{"formula": "ZnMnS₂", "sg": "Cm", "case": "+2% isotropic strain within the (010) plane", "xc": "DFT-LDA", "magnetic moment per atom [μB/atom]": 0.00}
{"formula": "GaMnRbF₆", "sg": "Imma", "xc": "PBE+U", "magnetic moment per atom [μB/atom]": 0.00}
{"formula": "Sn2S3Se", "sg": "Ima2", "case": "+0.5% biaxial strain in the (001) plane", "xc": "DFT (PBE)", "theoretical min. direct gap [eV]": 0.815}
{"formula": "Zn2SeTe", "sg": "R3m", "case": "+2% uniaxial strain along [0001], other dimensions held", "xc": "CHGNet 0.3.0 (machine-learned potential)", "total energy per atom referenced to zero strain [meV per atom]": 2.215, "σ_uniaxial (tensile > 0) [GPa]": 1.431}
{"formula": "Al₅GaN₆", "sg": "R3", "case": "fixed InAl₅N₆ cell", "xc": "DFT (PBEsol)", "total (electronic + ionic) dielectric constant": 9.5}
{"formula": "CoAgCaAs₂", "sg": "I4̄m2", "xc": "AM05", "theoretical band-gap energy [eV]": 0.00}
{"formula": "HfSi₅N₈", "sg": "Pm", "xc": "GFN1-xTB (tight binding)", "hole effective mass mh* harmonically averaged over directions [m0]": 2.490, "G_VRH [GPa]": 54.58, "aggregate Young's modulus Y (VRH) [GPa]": 147.3, "Poisson's ratio (Voigt–Reuss–Hill average)": 0.349, "polycrystalline longitudinal sound velocity [km s⁻¹]": 7.450}
{"formula": "Bi₃InTl₂", "sg": "P3̄m1", "xc": "DFT (PBEsol)", "density of states within about 0.2 eV of the Fermi energy [states/eV per atom]": 0.535}
{"formula": "HfVO4", "sg": "P-4m2", "case": "at 3 GPa", "xc": "DFT (PBE)", "volume [Å³ per atom]": 10.2}
{"formula": "SnVS₄", "sg": "P3̄m1", "case": "uniaxial ε_[11̄00] = +1%, ε⊥ = 0", "xc": "PBE+D3(BJ)", "average nearest-neighbour interatomic distance [Å]": 2.473, "shortest V–X distance (X in the first shell) [Å]": 2.413, "d_max from V to its first coordination shell [Å]": 2.423}
{"formula": "Ru₂SrBa₃O₉", "sg": "P3̄m1", "xc": "r2SCAN meta-GGA", "remark": "doubtful: the cell isn't fully relaxed", "largest atomic spin magnetic moment [Bohr magnetons]": 2.019}
{"formula": "alpha-Sn", "sg": "Fd3̄m", "xc": "DFT (PBE)", "volume [Å³ per atom]": 36.8, "experiment": "volume 34.19 Å³/atom (diffraction)"}
{"formula": "cubic WCaBa₂O₆", "xc": "DFT (PBEsol)", "me* [m0]": 0.80}
{"formula": "half-Heusler BiPtDy", "xc": "DFT (PBE)", "remark": "not the ground state", "volume [Å³ per atom]": 26.0}
{"formula": "Ca₂NCl", "sg": "R3̄m", "case": "uniaxially strained by -1% along [0001]", "xc": "DFT (PBEsol)", "remark": "without LO-TO splitting", "highest optical phonon frequency at Γ [cm⁻¹]": 430}
{"formula": "CdGaInO₄", "sg": "R3m", "xc": "CHGNet 0.3.0 (machine-learned potential)", "volume [Å³ per atom]": 13.4}
{"formula": "Ta2WSi6", "sg": "C222", "xc": "optB88-vdW", "remark": "doubtful: it includes the strain energy of another functional's geometry", "formation energy [eV per atom]": -0.27}
{"formula": "Nb₂TaC₃", "sg": "P3̄m1", "xc": "DFT (PBE)", "density of states within about 0.2 eV of the Fermi energy [states/eV per atom]": 0.342}
{"formula": "Mg4As2O9", "sg": "P-3", "case": "at 4 GPa", "xc": "DFT (PBE)", "volume strain εV [%]": -2.586}
{"formula": "anti-NiAs-type NbN", "case": "-1% isotropic strain within the (112̄0) plane", "xc": "r2SCAN meta-GGA", "remark": "doubtful: it includes the strain energy of another functional's geometry", "total energy per atom referenced to zero strain [meV per atom]": 12.07}
{"formula": "SnSiGe₂O₈", "sg": "P2/m", "case": "shear strain of +1.12% between the [001] and [010] directions", "xc": "rigid-ion Morse (force field)", "remark": "without LO-TO splitting", "highest optical phonon frequency at Γ [cm⁻¹]": 957}
{"formula": "Ta₄SeTe", "case": "2D sheet", "xc": "HSEsol", "theoretical band-gap energy [eV]": 0.00}
{"formula": "PbNbS₂", "sg": "P6₃/mmc", "xc": "r2SCAN meta-GGA", "G_VRH [GPa]": 28.50, "aggregate Young's modulus Y (VRH) [GPa]": 76.11, "c11 [GPa]": 157.9, "c12 [GPa]": 51.06, "c13 [GPa]": 22.06, "c33 [GPa]": 187.9}
{"formula": "AlGaInN₃", "sg": "P3m1", "case": "ε_biax = -2.25% in the (0001) plane, all other strains zero", "xc": "DFT (PBE)", "remark": "doubtful", "hole effective mass mh* harmonically averaged over directions [m0]": 0.411}